{"compound": "TaFeNiAl", "space_group": "F-43m", "method": "PET-OMat-S (machine-learned potential)", "volume [Å³ per atom]": 13.2}
{"compound": "CB₄Cl₆O", "space_group": "R3m", "system": "under 3 GPa pressure", "method": "rev-vdW-DF2", "volume [Å³ per atom]": 18.0, "expt.": "CB4Cl6O (R3m) at ambient pressure: volume = 22.69 Å³/atom (292 K, diffraction)"}
{"compound": "Ni₃In₂Bi", "space_group": "P-6m2", "method": "SevenNet-0 (machine-learned potential)", "shear modulus (Hill average) [GPa]": 25.40, "Young's modulus (Hill average) [GPa]": 70.68, "elastic constant C11 [GPa]": 147.7, "elastic constant C12 [GPa]": 98.77, "elastic constant C13 [GPa]": 84.66, "elastic constant C33 [GPa]": 147.1}
{"compound": "SrMgZn", "space_group": "P4/nmm", "method": "rev-vdW-DF2", "energy of formation [eV per atom]": -0.20}
{"compound": "α-Ti", "space_group": "P63/mmc", "method": "DFT (PBEsol)", "volume [Å³ per atom]": 16.7, "expt.": "volume = 17.64 Å³/atom (diffraction)"}
{"compound": "Ni₃Ag₃Sn₂", "space_group": "P-6m2", "method": "DFT (PBEsol)", "lowest optical phonon at the zone centre (negative if imaginary) [cm⁻¹]": 69.86}
{"compound": "BaLaZn₂Sb₂", "space_group": "P-3m1", "method": "PET-MAD-S 1.6 (machine-learned potential)", "elastic constant C44 [GPa]": 32.92, "Poisson's ratio (Hill average)": 0.254, "longitudinal speed of sound in a polycrystal [km/s]": 3.701, "transverse speed of sound in a polycrystal [km/s]": 2.125, "elastic Debye temperature [K]": 229.3}
{"compound": "RbSiH3", "space_group": "P21/m", "method": "DFT-LDA", "volume [Å³ per atom]": 15.9}